AM05 gives orthorhombic WPt2Co (Cmcm, #63) (at 6 GPa) a magnetic moment of 0.1 μB/atom.

HSE06 hybrid DFT gives orthorhombic Sc4AsSe3 (Cmmm, #65) a calculated band gap of 0.0 eV.

PET-OMAD-S (machine-learned potential) gives InScN2 (Pmc21) (remark: without LO-TO splitting) a highest zone-center phonon of 597 cm-1.

DFT (PBEsol) gives monoclinic BaCoSeSO8 (Cm, #8) (parallel spins) a largest spin moment on one atom of 2.564 μB.

DFT (PBEsol) predicts that orthorhombic Co9Cu5 (Amm2, #38) ((001) biaxial strain, ε = +3.6%) has a volume of 11 Å³/atom.

SevenNet-0 (machine-learned potential) gives hexagonal TaB2 (P6/mmm, #191) (in the CrB2 lattice) a bulk modulus of 512 GPa. In the lab, TaB2 (AlB2-type hexagonal, P6/mmm) shows a bulk modulus of 336.3 GPa (powder, equation of state from high-pressure X-ray diffraction).

DFT (PBEsol) predicts that Na3Mn2BiO6 (C2) (+2.25% biaxial strain in the (001) plane, other dimensions held) (remark: doubtful) has a hole mass (harmonic mean over directions) of 1.745 m_e.

PBEsol+U+SOC gives tetragonal BaMg2Ag4 (I4/mmm, #139) a calculated band gap of 0.0 eV.

r2SCAN meta-GGA predicts that trigonal Au3InBi (P3m1, #156) (under biaxial strain of +3% in the (0001) plane, other dimensions fixed) has a mean distance to the nearest neighbour of 2.851 Å, a shortest distance from Au to its first shell of neighbours of 2.803 Å and a longest distance from Au to its first shell of neighbours of 3.760 Å.

MACE-MPA-0 (machine-learned potential) predicts that rhombohedral Ni2AgAl4 (R3m, #160) (remark: without LO-TO splitting) has a highest zone-center phonon of 306 cm-1.

PBEsol+SOC gives tetragonal ReCoIn (I4mm, #107) (in the MnCoIn lattice) a calculated band gap of 0.0 eV.

r2SCAN meta-GGA gives Mg2Pb2SnSe5 (I4/mmm) (at 2 GPa) a volume of 25 Å³/atom.